DFT results

| Formula | Symmetry | System | Theory | Remark | Electron effective mass m* [m0] | observed |
|---|---|---|---|---|---|---|
| MnZn4Se5 | R3m, #160 | - | PBE | - | 0.08 | - |
| ordered Cd0.5Zn0.5Te | P3m1, #156 | -3% uniaxial strain along [11-20] | rev-vdW-DF2 | - | 0.05 | - |
| ordered Sn0.5Si0.5O2 | P63, #173 | - | PBEsol | - | 0.58 | - |
| NaLi2CuS2 | P-6m2 | - | PBE | - | 0.13 | - |
| PbSiCTe | R3m, #160 | - | revTPSS | doubtful: the gap is so narrow that the bands may be inverted | 0.29 | - |
| Cd2I3Cl | R-3m | +1.6% biaxial strain in the (0001) plane | r²SCAN+D3(BJ) | - | 0.46 | - |
| K3Cl2I | P-6m2, #187 | at 8 GPa | WC | - | 0.49 | - |
| cubic SrTiO3 | Pm-3m, #221 | +2.4% uniaxial strain along [110], other dimensions held | PBE | - | 0.59 | SrTiO3 (Pm-3m): electron mass 1.5 mₑ (a cyclotron mass, at a low temperature, by quantum oscillations, on electron-doped single crystals) |
| orthorhombic CsPbBr3 | Pnma | -1% uniaxial strain along [100] | PBEsol | doubtful: the result may have an error that comes from the set-up or the analysis | 0.60 | - |
| ZrGeO4 | Pmn21 | +3% biaxial strain in the (100) plane, other dimensions held | r²SCAN | - | 0.38 | - |
| ordered In0.5Sc0.5N | P-4m2, #115 | - | PBE | - | 0.26 | - |
| ordered CuIn0.75Ga0.25O2 | C2/m, #12 | - | LDA | - | 0.47 | - |